| compound | space group | system | theory | remark | result | experiment |
|---|---|---|---|---|---|---|
| Ti3AsN2 | #194 | same cell size and shape as Ti3AuN2 | MS2 | doubtful: the average over energy may be far from the value at the Fermi level itself, and can even change the other way | density of states within about 0.4 eV of the Fermi level 0.611 states/eV per atom | - |
| LaCuSi3 | Fmm2 | - | HSE06 | - | density of states within about 0.4 eV of the Fermi level 0.313 states/eV per atom | - |
| Fe3Ge | #223 | - | HSE06 | - | density of states within about 0.4 eV of the Fermi level 0.275 states/eV per atom; spin polarisation near the Fermi level -43.04 %; largest spin moment on one atom 3.032 μB | Fe3Ge (Pm-3m): ordered moment 2.2 μB (for Fe, magnetization and Mossbauer spectroscopy) |
| YSi (yttrium monosilicide) | #11 | - | HSEsol | - | density of states within about 0.4 eV of the Fermi level 0.420 states/eV per atom | - |
| Co2TiGe | #139 | - | PBEsol | - | density of states within about 0.4 eV of the Fermi level 0.547 states/eV per atom; spin polarisation near the Fermi level -4.48 %; largest spin moment on one atom 1.007 μB | - |
| BaCa5Sr3Mg3 | Cmm2 | - | SG4 | - | density of states within about 0.4 eV of the Fermi level 1.119 states/eV per atom; energy of mixing from Ba2SrMg and Ca2SrMg in the P4/mmm structure 4.472 meV/atom | - |
| PtSnHf2Se8 | #156 | same cell size and shape as Hf2SnPtS8 | EV93 | - | density of states within about 0.4 eV of the Fermi level 0.127 states/eV per atom | - |
| WCr2 | #69 | - | LAK | - | density of states within about 0.4 eV of the Fermi level 0.562 states/eV per atom | - |